| Crystal | Space group | Case | Theory | Remark | Volume [Å³/atom] | experiment |
|---|---|---|---|---|---|---|
| Ni2Cu3 | C2/m | +1.5% biaxial strain in the (100) plane | EAM (force field) | - | 11.8 | - |
| Al2NP | P3m1 | - | SevenNet-l3i5 (machine-learned potential) | - | 14.7 | - |
| CuTlO2 | R-3m, No. 166 | - | DFT-PBE | - | 12.8 | - |
| Ag5CuSn2 | Immm, No. 71 | +2.4% biaxial strain parallel to (010) | DFT-PBE | - | 20.5 | - |
| M-type LuTaO4 | C2/c | - | SevenNet-0 (machine-learned potential) | - | 12.0 | LuTaO4 (P2/c): volume = 11.92 Å³/atom (diffraction) |
| PdPtSbAs | P3m1, No. 156 | - | PET-MAD-S 1.6 (machine-learned potential) | - | 19.3 | - |
| Nb6CN2 | P-3m1, No. 164 | - | MACE-MPA-0 (machine-learned potential) | - | 13.8 | - |
| TiZn2 | P63/mmc, No. 194 | [11-20] axis strained uniaxially by -1% | PET-OMat-S (machine-learned potential) | - | 15.1 | unstrained TiZn2 (P63/mmc): volume = 15.19 Å³/atom (diffraction) |
| Na2AlInSi4O12 | C2, No. 5 | -1.2% biaxial strain parallel to (001) | PET-MAD-S 1.6 (machine-learned potential) | - | 10.6 | - |
| NbMoN2 | P-3m1, No. 164 | at a pressure of 5 GPa | PET-OMAD-S (machine-learned potential) | - | 10.0 | - |
| ScIn2GaN4 | Cm | at 2.5 GPa | revTPSS | - | 14.2 | - |
| ordered Ge0.25Si0.75O2 | Cmmm, No. 65 | +1.6% biaxial strain parallel to (001) | DFT-PBEsol | - | 8.4 | - |
| BaSnZrTiO6 | F-43m, No. 216 | - | DFT-PBEsol | - | 13.2 | - |
| CdZnSn2O6 | R3 | -1.6% biaxial strain in the (0001) plane | DFT-PBE | - | 12.5 | - |
| ordered Ta0.5Nb0.5Sb | Imm2, No. 44 | - | DFT-PBE | - | 21.7 | - |
| zinc-blende mercury telluride | - | - | DFT-PBE | - | 36.9 | volume = 34.01 Å³/atom (diffraction) |
| Co7Cu3 | Amm2, No. 38 | [010] axis strained uniaxially by -2% | PET-OMat-S (machine-learned potential) | - | 11.0 | - |
| W3Zr4MoSi8 | Pm, No. 6 | - | DFT-PBEsol | - | 15.6 | - |
| monoclinic gallium oxide | - | [010] axis strained uniaxially by +3% | SevenNet-0+D3(BJ) (machine-learned potential) | - | 10.9 | unstrained Ga2O3 (C2/m): volume = 10.44 Å³/atom (273 K, diffraction) |
| CeZr3 | Pm-3m, No. 221 | - | DFT (r2SCAN) | - | 24.4 | - |
| Mg2CdZnO4 | Pm | - | DFT (r2SCAN) | - | 12.9 | - |
| KNaO | F-43m, No. 216 | at a pressure of 5 GPa | PBE+D3(BJ) | - | 16.3 | - |
| KCr2As2 | I4/mmm | - | DFT-PBE | - | 23.1 | - |
| CoFe | P-6m2, No. 187 | [0001] axis strained uniaxially by +2% | PET-OMAD-S (machine-learned potential) | - | 9.9 | unstrained CoFe (Pm-3m): volume = 11.66 Å³/atom (diffraction) |
| Cu4SnBi10 | R3m | - | DFT (LDA) | doubtful: the cell's symmetry or starting geometry may have kept it from a lower structure | 34.4 | - |
| TiVCo2Si2 | P21/m, No. 11 | -1% biaxial strain parallel to (001) | MACE-MPA-0 (machine-learned potential) | - | 12.5 | - |
| Cs2Sn2Br3I3 | Cmmm, No. 65 | [100] axis strained uniaxially by -1.5% | DFT-PBEsol | - | 41.9 | - |
| GaAl5N6 | Amm2 | - | DFT-PBEsol | - | 10.0 | - |
| MnFePtPd | Cmmm, No. 65 | -2% biaxial strain parallel to (001) | DFT-PBEsol | - | 13.4 | - |
| L12 AuCu3 | Pm-3m | +3% uniaxial strain along [001] | AM05 | - | 12.9 | unstrained AuCu3 (Pm-3m): volume = 13.08 Å³/atom (diffraction) |
| ordered AlP0.5As0.5 | P3m1, No. 156 | - | DFT-PBEsol | - | 21.7 | - |
| Li3Co3MnO8 | R-3m | - | PBE+U | - | 8.9 | - |